{"formula": "ZrS₂", "sg": "Fm3̄m", "xc": "PBE", "cell volume per atom [A^3/atom]": 20.5}
{"formula": "Cs₂YAsSe", "sg": "P6̄m2", "case": "+1.6% [112̄0] uniaxial strain", "xc": "PET-OMat-S (machine-learned potential)", "remark": "doubtful: it relaxed to a cell whose proportions differ from the given one's by over 8%", "cell volume per atom [A^3/atom]": 49.3}
{"formula": "Mg2HoCoCu8", "sg": "P63/mmc", "xc": "PBE", "cell volume per atom [A^3/atom]": 14.5}
{"formula": "Zn", "sg": "I-43d", "xc": "optB88-vdW", "cell volume per atom [A^3/atom]": 15.5, "experiment": "Zn (P63/mmc): volume 15.21 Å³/atom (diffraction)"}
{"formula": "In₃Ga₂P₅", "sg": "R3m", "case": "(0001) plane strained biaxially by -1.5%", "xc": "LDA", "cell volume per atom [A^3/atom]": 22.3}
{"formula": "MoTeSe", "sg": "P3m1", "xc": "optB88-vdW", "cell volume per atom [A^3/atom]": 24.2}
{"formula": "WMo", "sg": "Cmme", "case": "+2% biaxial strain in the (100) plane", "xc": "EAM (force field)", "cell volume per atom [A^3/atom]": 16.2}
{"formula": "MoFe₂Al", "sg": "Fm3̄m", "xc": "PBE", "remark": "not the ground state", "cell volume per atom [A^3/atom]": 12.5}
{"formula": "YAl₃Ga₂N₆", "sg": "P3m1", "xc": "PBE", "cell volume per atom [A^3/atom]": 9.9}
{"formula": "tetragonal CaO₂", "sg": "I4/mmm", "xc": "PBE+D3(BJ)", "cell volume per atom [A^3/atom]": 12.2}
{"formula": "BaFBr", "sg": "F4̄3m", "case": "4 GPa", "xc": "LDA", "cell volume per atom [A^3/atom]": 26.2, "experiment": "BaFBr (P4/nmm) at ambient pressure: volume 25.20 Å³/atom (diffraction)"}
{"formula": "NaAuC2N2", "sg": "R-3", "case": "at 10 GPa", "xc": "PBEsol", "remark": "doubtful: the k-mesh, or the interpolation on it, may be too coarse", "cell volume per atom [A^3/atom]": 13.3}